| Formula | Space group | System | experiment | Method | Atomic volume [A^3/atom] |
|---|---|---|---|---|---|
| CsPbSnI5 | Fmmm | +0.5% uniaxial strain along [010] | - | revPBE+D3(BJ) | 40 |
| HgZnSe2 | P63mc | P3m1 order with 50% unlike pairs | - | Stillinger-Weber (force field) | 25 |
| elemental silicon-II | - | (001)-plane biaxial strain: +2% | unstrained Si (Fd-3m): volume 20.02 Å³/atom (298 K, diffraction) | LAK | 15 |
| CoBi2MnO6 | C2/c | - | - | PBE+U | 12 |
| Ba2NbSnO6 | P4/mmm | -0.75% biaxial strain in the (001) plane | - | MACE-MPA-0 (machine-learned potential) | 15 |
| Ruddlesden-Popper Ba2PbO4 | I4/mmm | - | volume 17.44 Å³/atom (diffraction) | CHGNet 0.3.0 (machine-learned potential) | 18 |
| Y2In3GaP6 | Pmm2, No. 25 | external pressure of 4 GPa | - | GGA-PBEsol | 20 |
| Ba2ZrSnO6 | P4/mmm | - | - | rigid-ion Morse (force field) | 14 |
| AlAsS2Se2 | P-4, No. 81 | uniaxially strained by -2% along [110] | - | PET-OMat-S+D3(BJ) (machine-learned potential) | 26 |
| ordered Hf0.25Ti0.75O2 | C222, No. 21 | - | - | RPBE | 13 |
| ordered Ta0.25Nb0.75N | P-6m2, No. 187 | - | - | optB86b-vdW | 11 |
| AlInGa6Sb6As2 | Imm2, No. 44 | uniaxially strained by -0.8% along [010] | - | GGA-PBE | 29 |